Simulation summary

compound & space group & system & theory & remark & result & expt. \\
\hline
cubic Cs$_{3}$AlF$_{6}$ & #225 & +1% [111] uniaxial strain & PBEsol & - & low-frequency dielectric constant 12.2 & - \\
NaMoO$_{2}$ & #166 & - & TPSS & doubtful: it includes the strain energy of another functional's geometry & ΔH$_{f}$ -1.69 eV per atom & - \\
Sb$_{2}$SeTe$_{2}$ & - & ultrathin sheet, in-plane strain: +0.75%, biaxial & HSE06@PBE & doubtful & CBM depth below vacuum 4.49 eV & - \\
Cs2GeF6 & Fm-3m & - & LDA & - & calculated smallest direct gap 6.434 eV & - \\
ordered Si$_{0.5}$Ge$_{0.5}$ & #156 & uniaxial [0001] strain of +2%, laterally clamped & HSE06 & - & calculated energy band gap 1.01 eV & Si0.5Ge0.5 (alloy, amorphous): optical gap 1.45 eV (film, hydrogenated a-Si,Ge:H, about 50 at.% Ge, glow discharge, Tauc plot) \\
HfP & P63/mmc & - & PBEsol & - & electronic density of states near the Fermi level (within about 0.2 eV) 0.540 states/eV per atom; average Fermi velocity 4.433 10⁵ m/s & - \\
ordered Mg$_{0.5}$Zn$_{0.5}$O & #115 & - & HSE06 & - & calculated smallest direct gap 3.411 eV & Mg0.5Zn0.5O (alloy, P63mc): band gap 4.5 eV (film) \\
Ga7P4Sb3 & Cm & Cm order with 52% unlike pairs & PBE & - & a 13.62 Å; length of lattice vector b 4.109 Å; cell length c 12.26 Å; crystal density 4.752 g/cm³; ⟨d$_{NN}$⟩ 2.445 Å; interaxial angle β in the conventional cell 95.78 degrees & - \\
FeSi-type RuSi & #198 & +2% equibiaxial strain in (001) & PBEsol & - & cell volume per atom 13.2 Å3/atom & - \\
TaWMo & #156 & - & r²SCAN & doubtful: it includes the strain energy of another functional's geometry & ΔH$_{f}$ 0.33 eV per atom & - \\
ordered In$_{0.5}$Ga$_{0.5}$Sb$_{0.5}$As$_{0.5}$ & #160 & - & r²SCAN & - & cell volume per atom 28.9 Å3/atom & - \\
Zr$_{3}$SSe$_{5}$ & - & ultrathin sheet, with the lattice vectors of Pt$_{3}$SSe$_{5}$ & LDA & doubtful & CBM depth below vacuum 5.46 eV & - \\